Simulation summary

Crystal	Symmetry	measured	Method	Volume [Å³/atom]
nickel(III) oxide hydroxide	Pmn2_1, no. 31	-	r2SCAN+U+rVV10	7
Tl2ZrS3	P21/m	volume 25.30 Å³/atom (293 K, diffraction)	r2SCAN+rVV10	25